At the DFT-LDA level, BAlSb2 in P3m1 shows a volume per atom of 22.7 A^3/atom.
At the MACE-MPA-0 (machine-learned potential) level, PdPtGe2 in P21/c (2 + 2 superlattice) shows a modulus of rigidity (Hill average) of 42.65 GPa and a Hill-averaged Young's modulus of 115.2 GPa.
At the PBEsol+D3(BJ) level, Al₃Ga₃P₄As₂ in No. 8 (1 + 1 superlattice) (remark: doubtful: it includes the strain energy of another functional's geometry) shows a heat of formation of -0.39 eV per atom.
At the SCAN level, ordered AlAs₀.₅P₀.₅ in No. 59 (4 + 4 superlattice) shows a calculated electronic band gap of 0.00 eV.
According to RPBE, Li₂Ag₃Au₃ in No. 164 (2 + 2 superlattice) (remark: doubtful: it includes the strain energy of another functional's geometry) has a heat of formation of -0.22 eV per atom.
At the r2SCAN+D3(BJ) level, ordered In₀.₇₅Ga₀.₂₅Te₀.₂₅Se₀.₂₅S₀.₅ in No. 156 (1 + 1 superlattice) shows a volume per atom of 28.2 A^3/atom.
Measurements on Cr (Im-3m) find a volume of 11.99 Å³/atom (diffraction). According to SCAN, Cr (chromium) in No. 229 has a volume per atom of 11.1 A^3/atom.
At the DFT (PBEsol) level, TiAlW₄ in No. 65 (1 + 1 superlattice) shows a volumetric mass density of 14.46 g/cm3, a ⟨dNN⟩ of 2.690 Å, a unit cell dimension a of 3.153 Å, a unit cell dimension b of 4.487 Å, a lattice constant c of 13.15 Å and an average distance between Ti and its 8 nearest neighbours of 2.737 Å.
According to Stillinger-Weber (force field), Cd3ZnS2TeSe in Pm (3 + 3 superlattice) has a volume per atom of 26.2 A^3/atom.
According to DFT-LDA, ordered Mg₀.₅Cd₀.₅SiAsP in No. 81 (2 + 2 superlattice) has a directionally averaged hole effective mass (harmonic mean) of 0.270 m_e.
At the PET-MAD-S 1.6 (machine-learned potential) level, TaNbCN in No. 143 (2 + 2 superlattice) shows a bulk modulus B0 of 268 GPa.
According to r2SCAN meta-GGA, ordered Hf₀.₂₅Zr₀.₂₅Ti₀.₅Si in No. 2 (2 + 2 superlattice) has a volume per atom of 16.1 A^3/atom.
According to SevenNet-0 (machine-learned potential), Zr3Hg in Pm-3n has a heat of formation of -0.13 eV per atom.
At the DFT-LDA level, HfSeTe in No. 12 shows a volume per atom of 25.4 A^3/atom.
At the MACE-MPA-0 (machine-learned potential) level, ordered HfGe₀.₅Si₀.₅O₄ in No. 65 shows a bulk modulus B0 of 212 GPa.
At the HSE06@PBE level, ordered RbLiSe₀.₅S₀.₅ in No. 99 (1 + 1 superlattice) shows a calculated electronic band gap of 3.50 eV.
According to HSE06 hybrid DFT, an isolated sheet of PbSe (lead selenide) (two layers, turned 180°, Pb over Pb) has a calculated electronic band gap of 0.70 eV.
At the DFT-LDA level, ordered TiTa₀.₅Nb₀.₅CuRu in No. 25 (2 + 2 superlattice) shows a calculated electronic band gap of 0.00 eV.
According to PET-OMat-S (machine-learned potential), ordered Zr₀.₅Ti₀.₅N in No. 187 (1 + 1 superlattice) has a volume per atom of 10.9 A^3/atom.
According to HSE06@PBE, an isolated sheet of ordered HfNI₀.₅Br₀.₅ (two layers, turned 180°, I over N) (remark: doubtful) has an ionization energy of 5.83 eV.
According to WC, Nb₂CO in No. 166 has a density of states within about 0.4 eV of the Fermi energy of 0.345 states/eV per atom.
At the PBE+D3(BJ) level, an isolated sheet of CdCl₂ (cadmium chloride) (two layers, turned 180°, Cl over Cl) shows an ionization energy of 7.97 eV.
According to DFT (PBEsol), ordered Mg₀.₅Zn₀.₂₅Cd₀.₂₅O in No. 115 (1 + 1 superlattice) has a volumetric mass density of 4.691 g/cm3, a ⟨dNN⟩ of 2.004 Å, a unit cell dimension a of 3.320 Å, a lattice constant c of 9.328 Å, an average distance between Zn and its 4 nearest neighbours of 1.987 Å and an average distance between Cd and its 4 nearest neighbours of 2.189 Å.
According to LDA (VWN), SnPbGeSi in No. 25 (1 + 1 superlattice) has a density of states within about 0.4 eV of the Fermi energy of 0.104 states/eV per atom.
At the r2SCAN meta-GGA level, Hf₂CoP in No. 11 shows a density of states within about 0.4 eV of the Fermi energy of 0.684 states/eV per atom.
According to DFT (PBEsol), cubic STO in No. 221 (remark: doubtful) has a directionally averaged hole effective mass (harmonic mean) of 1.124 m_e.
At the DFT (PBEsol) level, Y2HfTiC8 in Pmmm (2 + 2 superlattice) shows an average distance between Ti and its 12 nearest neighbours of 2.330 Å.
According to PET-OMat-S (machine-learned potential), TiNiCo₂Si₂ in No. 14 (2 + 2 superlattice) has a heat of formation of -0.59 eV per atom.
At the GFN1-xTB (tight binding) level, ordered Si₀.₅Ge₀.₅ in No. 51 (1 + 1 superlattice) shows a volume per atom of 23.1 A^3/atom.
Experimentally, NaAgO (I-4m2) has a volume of 17.37 Å³/atom (diffraction). According to r2SCAN meta-GGA, NaAgO in No. 123 (2 + 2 superlattice) has a volume per atom of 14.7 A^3/atom.
At the DFT (PBE) level, NiAuZn₂ in No. 123 shows a unit cell dimension a of 3.862 Å, a lattice constant c of 3.790 Å, a volumetric mass density of 11.35 g/cm3, a ⟨dNN⟩ of 2.705 Å and an average distance between Zn and its 12 nearest neighbours of 2.714 Å.
According to PBE+D3(BJ), an isolated sheet of BiAsSe₂Te has a unit cell dimension a of 4.020 Å, a ⟨dNN⟩ of 2.832 Å and a distance between the outermost atomic planes of 6.852 Å.